Computed values

compound & space group & system & functional & remark & highest phonon wavenumber at q = 0 (without LO–TO splitting) [1/cm] & experiment \\
\hline
rhombohedral Ru$_{2}$Pt$_{3}$ & R$\bar{3}$m & +2.4% biaxial strain in the (0001) plane, other dimensions held & DFT-PBEsol & without LO-TO splitting & 252 & - \\
tetragonal Cu$_{2}$CdPbS$_{4}$ & I$\bar{4}$2m & on the lattice of Cu2CdGeS4 & PET-MAD-S 1.6 (machine-learned potential) & without LO-TO splitting & 357 & - \\
Lu2Si2O7 & C2/m & - & DFT-r2SCAN & without LO-TO splitting & 1107 & - \\
In2Sn & C2/m & - & PET-OMAD-S (machine-learned potential) & doubtful: it relaxed to a cell whose proportions differ from the given one's by over 8%; without LO-TO splitting & 104 & - \\
CrB-type molybdenum monoboride & - & - & vdW-DF3-opt2 & without LO-TO splitting & 684 & - \\
tetragonal Mg$_{2}$PbSiBi$_{4}$ & I$\bar{4}$ & - & DFT-r2SCAN & without LO-TO splitting & 294 & - \\
Mg3Sc4Ta & P4/mmm & - & DFT-PBEsol & without LO-TO splitting & 258 & - \\
Bi2CrAlO6 & R3 & - & SevenNet-l3i5 (machine-learned potential) & without LO-TO splitting & 666 & - \\
tetragonal BaMnGe & P4/nmm & -3% biaxial strain in the (100) plane, other dimensions held & DFT-r2SCAN & doubtful: this method may have relaxed the cell to another structure than the given one; without LO-TO splitting & 219 & - \\
As2Se3 & C2/m & +3% uniaxial strain along [100], other dimensions held & HSE06+D3(BJ) & without LO-TO splitting & 263 & - \\
Al2PAs & R-3m & +2.4% biaxial strain in the (0001) plane & DFT-PBEsol & without LO-TO splitting & 338 & - \\
trigonal Zr$_{6}$C$_{2}$N & P$\bar{3}$1m & - & MACE-MPA-0 (machine-learned potential) & without LO-TO splitting & 509 & - \\
Na2MgSnTe4 & P2/m & - & PET-OMAD-S (machine-learned potential) & without LO-TO splitting & 215 & - \\
YCo3B2 & P6/mmm & at 15 GPa & HSEsol & without LO-TO splitting & 682 & - \\
monoclinic NbSn$_{2}$PtS$_{8}$ & P2/m & - & r2SCAN+D3(BJ) & without LO-TO splitting & 338 & - \\
rhombohedral vanadium aluminum carbide (V$_{2}$AlC) & R$\bar{3}$m & - & DFT-PBEsol & without LO-TO splitting & 737 & - \\
rhombohedral RbTlPb$_{2}$Cl$_{6}$ & R3 & - & DFT-HSE06 & without LO-TO splitting & 234 & - \\
D1a MoNi$_{4}$ & - & +1.5% biaxial strain in the (001) plane & DFT-HSE06 & without LO-TO splitting & 258 & - \\
Ir2RhAl3 & Cmmm & +2% biaxial strain in the (001) plane & MACE-MPA-0 (machine-learned potential) & without LO-TO splitting & 311 & - \\
tetragonal AgMn$_{2}$GaTe$_{4}$ & I$\bar{4}$2m & - & DFT-r2SCAN & not the ground state; without LO-TO splitting & 197 & - \\
rhombohedral Pb$_{2}$Mg$_{2}$S$_{3}$Se & R$\bar{3}$m & on the lattice of Pb2Cd2S3Se & PET-OMAD-S (machine-learned potential) & without LO-TO splitting & 304 & - \\
tetragonal MoPdNi$_{2}$Ge$_{2}$ & P4mm & - & DFT-HSE06 & without LO-TO splitting & 292 & - \\
monoclinic Bi$_{2}$S$_{2}$Te & C2/m & +0.75% uniaxial strain along [100] & r2SCAN+D3(BJ) & without LO-TO splitting & 242 & - \\
Ru2AlGa & P4/mmm & - & DFT-HSE06 & without LO-TO splitting & 325 & - \\
CuPt-ordered InAlP2 & R3m & -1% biaxial strain in the (0001) plane & PET-OMat-S+D3(BJ) (machine-learned potential) & without LO-TO splitting & 427 & - \\
rhombohedral bismuth selenide & R$\bar{3}$m & - & GFN1-xTB (tight binding) & without LO-TO splitting & 208 & highest zone-centre phonon 174.5 cm⁻¹ (single crystal, Raman scattering) \\
NiAg3In2 & P-3m1 & - & DFT-HSE06 & without LO-TO splitting & 158 & - \\
monoclinic HZO (HfZrO$_{4}$) & P2/c & - & DFT-r2SCAN & without LO-TO splitting & 805 & - \\
hexagonal Ti$_{3}$Zn & P6$_{3}$/mmc & - & DFT-PBEsol & without LO-TO splitting & 280 & - \\
rhombohedral In$_{4}$GaPAs$_{4}$ & R3m & +4.5% biaxial strain in the (0001) plane, other dimensions held & PET-OMat-S (machine-learned potential) & without LO-TO splitting & 302 & - \\
trigonal VTa$_{3}$Nb$_{2}$C$_{3}$ & P3m1 & - & PET-OMat-S (machine-learned potential) & without LO-TO splitting & 634 & - \\
LaAg2Al2 & I4/mmm & -0.75% biaxial strain in the (110) plane & DFT-HSE06 & without LO-TO splitting & 346 & - \\